First-principles data

[SevenNet-0+D3(BJ) (machine-learned potential)] SnPbSr2O6 (space group C2/m): atomic volume = 14.3 Å^3/atom
[DFT (PBEsol)] Ni3Co3FeMn (space group P4mm), +1.5% uniaxial strain along [001]: average lateral strain = -0.463 %
[vdW-DF-cx] rhombohedral rubidium germanium iodide, +3% biaxial strain in the (10-10) plane: average in-plane normal stress (+ tensile, − compressive) = 0.694 GPa
[DFT (PBEsol)] Ba2Mn3As2O2 (space group I4/mmm) (remark: not the ground state): magnetic moment per atom = 0.77 μ_B/atom
[DFT (PBEsol)] CsSnF3 (space group Pm-3m): atomic volume = 20.9 Å^3/atom [lab value: CsSnF3 (P21/c): volume = 22.72 Å³/atom (296 K, diffraction)]
[DFT (PBE)] Al4P3As (space group R3m): atomic volume = 21.5 Å^3/atom
[DFT (PBEsol)] NiPtGeSi (space group Pm), +2% biaxial strain in the (100) plane: largest Pt–ligand distance in the first coordination shell = 2.909 Å, lattice strain perpendicular to the (100) planes = -1.886 %
[Stillinger-Weber (force field)] CdHgSSe (space group R3m), -3% biaxial strain in the (0001) plane, other dimensions held: strain energy per atom = 22.09 meV atom⁻¹, average in-plane normal stress (+ tensile, − compressive) = -4.709 GPa
[MACE-MPA-0 (machine-learned potential)] Al6W2Nb (space group C222): atomic volume = 15.7 Å^3/atom
[r2SCAN+D3(BJ)] alpha-quartz SiO2 (space group P3221): atomic volume = 12.3 Å^3/atom [lab value: volume = 12.54 Å³/atom (diffraction)]
[hybrid DFT (HSE06)] nickel(II) sulfide (space group F-43m): calculated band gap Eg = 0.00 eV [lab value: NiS (hexagonal NiAs-type, low-temperature phase, P63/mmc): band gap = 0.15 eV (single crystal, optical reflectivity)]
[DFT (PBEsol)] nickel orthotellurate (space group R3), -2% biaxial strain in the (0001) plane: max. atomic spin moment ms = 1.442 Bohr magnetons, strain energy per atom = 8.074 meV atom⁻¹, average in-plane normal stress (+ tensile, − compressive) = -6.079 GPa [lab value: unstrained Ni3TeO6 (R3): ordered moment = 1.93 μB (for Ni, 1.5 K, neutron powder diffraction)]
[PBE0@PBE] 4H-silicon carbide (space group P6_3mc), +0.8% uniaxial strain along [1-100]: calculated band gap Eg = 3.80 eV [lab value: unstrained SiC (4H, P63mc): band gap = 3.1 eV (298 K)]
[DFT (PBEsol)] TaFeCa4O8 (space group Cmmm), on the lattice of Sr4FeTaO8 (remark: doubtful): density of electronic states g(E) within roughly 0.4 eV on either side of the Fermi level = 0.384 states/eV per atom, degree of spin polarisation around EF = -34.21 %
[MACE-MPA-0 (machine-learned potential)] VAlAs2Br2 (space group I-4m2), +2% biaxial strain in the (001) plane: atomic volume = 23.8 Å^3/atom
[DFT-LDA] PbRbCsCl6 (space group F-43m) (remark: doubtful): hole effective mass (harmonic mean over directions) = 1.235 m_e
[PET-MAD-S 1.6 (machine-learned potential)] kesterite-type copper magnesium tin sulfide, +2% biaxial strain in the (001) plane: atomic volume = 20.9 Å^3/atom
[DFT (PBEsol)] Ta3Nb2C5 (space group C2/m), +2.4% biaxial strain in the (010) plane: unit-cell edge length a = 10.67 Å, b = 3.097 Å, c-axis length = 7.881 Å, ρ = 11.55 g/cm^3, average nearest-neighbor distance = 2.227 Å, shortest center-to-vertex distance in the Ta coordination polyhedron = 2.222 Å
[GW (G0W0 from PBE)] aluminum arsenate (space group I-4), -3% uniaxial strain along [001], other dimensions held: calculated smallest valence-to-conduction band gap at the same k-point = 7.755 eV
[PBE+D4] BiLiCl4 (space group C2/m) (remark: doubtful): hole effective mass (harmonic mean over directions) = 1.585 m_e
[DFT (PBE)] trinickel silicide (space group Pm-3m) (remark: without LO-TO splitting): highest Γ-point phonon frequency = 319 cm-1
[DFT (PBEsol)] Ag3Ga3S2Se4, sheet, on the lattice of In3Ga3S2Se4: density of electronic states g(E) within roughly 0.2 eV on either side of the Fermi level = 0.266 states/eV per atom
[HSE06@PBE] ZnCdSe2 (space group R3m): calculated band gap Eg = 1.42 eV [lab value: ZnCdSe2 (alloy, F-43m): band gap = 2.1 eV (experimental value quoted from Adachi's 2009 compilation)]
[HSE06@PBE] MoSe2, sheet: conduction band minimum below the vacuum level = 3.43 eV
[RPBE] AlSc3O6 (space group Cm), at 4 GPa: calculated smallest valence-to-conduction band gap at the same k-point = 4.165 eV
[SCAN] InGaN2 (space group Cm), -1.2% biaxial strain in the (010) plane: calculated smallest valence-to-conduction band gap at the same k-point = 0.910 eV [lab value: In0.5Ga0.5N (alloy, wurtzite, P63mc): band gap = 1.75 eV (film, 295 K, optical absorption)]
[DFT (PBE)] Ga3LuO6 (space group Cm): atomic volume = 12.6 Å^3/atom
[GFN1-xTB (tight binding)] GeSi2 (space group P-3m1): C44 = 36.51 GPa
[PBE+D3(BJ)] Ru2Cl3Br3 (space group Pm): atomic volume = 24.5 Å^3/atom
[DFT (PBEsol)] Fe2CoNi3B6 (space group Amm2), -2.25% biaxial strain in the (010) plane: atomic volume = 7.6 Å^3/atom
[SevenNet-l3i5+D3(BJ) (machine-learned potential)] β-triniobium octabromide, +2% biaxial strain in the (0001) plane: atomic volume = 26.4 Å^3/atom [lab value: unstrained Nb3Br8 (R-3m): volume = 25.64 Å³/atom (diffraction)]
[DFT (PBEsol)] pyrochlore Mn2Y2O7, +1% biaxial strain in the (110) plane: atomic volume = 11.0 Å^3/atom [lab value: unstrained Mn2Y2O7 (Fd-3m): volume = 11.03 Å³/atom (diffraction)]